First-principles data

r2SCAN+rVV10 run on PtSe₆SnTi (space group #149), pressure: 6 GPa finished: volume = 21.2 Å³ per atom
PBEsol run on Cd₆SSe₂Te₃ (space group #25) finished: volume = 30.4 Å³ per atom
PBEsol run on Li4WO5 (space group I4) finished: volume = 8.8 Å³ per atom
r²SCAN run on V₃W₂ (space group #166) finished: volume = 14.3 Å³ per atom
HSE06+D3(BJ) run on C₁₀H₆As₄O₄ (space group #69) finished: volume = 14.5 Å³ per atom
MACE-MPA-0 (machine-learned potential) run on CsPb₂Rb₃Sb₄ (space group #38) finished: volume = 45.8 Å³ per atom
PET-MAD-S 1.6 (machine-learned potential) run on TaNb2W5 (space group Cmmm) finished: volume = 16.7 Å³ per atom
r²SCAN run on Be3Cd3SeTe5 (space group P3m1) finished: volume = 27.7 Å³ per atom
PET-MAD-S 1.6 (machine-learned potential) run on RbZn2Br5 (space group C2) finished: volume = 32.7 Å³ per atom
PBEsol run on GeMn₂ (space group #194), (0001) biaxial strain, ε = +0.75% finished: volume = 12.3 Å³ per atom
PET-OMat-S (machine-learned potential) run on SrRuO3 (space group Imma), +1% biaxial strain in the (010) plane finished: volume = 12.6 Å³ per atom [expt.: unstrained SrRuO3 (Pnma): volume 12.08 Å³/atom (diffraction)]
SevenNet-0 (machine-learned potential) run on CaCuOTe (space group #129) finished: volume = 23.5 Å³ per atom
PBEsol run on MoO₆V₂ (space group #162), (0001) biaxial strain, ε = +3.6% finished: volume = 10.2 Å³ per atom
r²SCAN run on CuGe2P3 (space group Cc), at 1 GPa finished: volume = 18.9 Å³ per atom
r²SCAN run on Hg₂SSe₃Zn₂ (space group #156), (0001) biaxial strain, ε = +2.4% finished: volume = 26.0 Å³ per atom
rSCAN run on As₂CsKPb₂ (space group #156) finished: volume = 35.8 Å³ per atom
r²SCAN run on BaNiO₃ (barium nickel trioxide) (space group #186) (remark: doubtful) finished: volume = 13.2 Å³ per atom [expt.: volume 13.20 Å³/atom (diffraction)]
rVV10 run on p-chloranil (C₆Cl₄O₂) finished: volume = 16.3 Å³ per atom [expt.: volume 17.01 Å³/atom (100 K, diffraction)]
CHGNet 0.3.0+D3(BJ) (machine-learned potential) run on GaSbO₄ (gallium antimonate) (space group #12) finished: volume = 12.8 Å³ per atom
PBEsol run on Ba2GdNbO6 (space group Fm-3m) finished: volume = 15.2 Å³ per atom [expt.: Ba2GdNbO6 (I4/m): volume 15.33 Å³/atom (diffraction)]
PBEsol run on Au₅Li₄ (space group #139) finished: volume = 15.8 Å³ per atom
PBEsol run on BeCu₂PbSe₄ (space group #5) finished: volume = 21.9 Å³ per atom
PBEsol run on FeCN₂ (iron cyanamide) (space group #194) (remark: not the ground state) finished: volume = 9.8 Å³ per atom [expt.: volume 10.87 Å³/atom (293 K, diffraction)]
r²SCAN run on Al₃As₇B₂In₂ (space group #160) finished: volume = 21.9 Å³ per atom
BLYP+D3(BJ) run on cubic strontium tin oxide, (111) biaxial strain, ε = +3% finished: volume = 14.6 Å³ per atom [expt.: unstrained SrSnO3 (Pnma): volume 13.13 Å³/atom (diffraction)]
PBEsol run on AsNb₂O₁₀Ta (space group #8), pressure: 8 GPa finished: volume = 11.8 Å³ per atom
CHGNet 0.3.0 (machine-learned potential) run on Hf3Fe (space group Cmcm), +3% biaxial strain in the (001) plane (remark: doubtful: it relaxed to a cell whose proportions differ from the given one's by over 8%) finished: volume = 19.5 Å³ per atom
LDA run on Pd2CuAl (space group P4/mmm) finished: volume = 13.0 Å³ per atom
PET-OMAD-S (machine-learned potential) run on Al₂IrMg₄Pt (space group #187), (0001) biaxial strain, ε = +2% finished: volume = 17.9 Å³ per atom
PBEsol run on Li₃O₄Rh (space group #139) finished: volume = 10.2 Å³ per atom
HSE06 run on PdPt₅Ta₄ (space group #123), uniaxial strain ε = +1.5% along [100] finished: volume = 16.0 Å³ per atom
r2SCAN+rVV10 run on C₅H₄N₂O₂ (space group #11), pressure: 3 GPa finished: volume = 8.3 Å³ per atom [expt.: C5H4N2O2 (P21/m) at ambient pressure: volume 10.17 Å³/atom (293 K, diffraction)]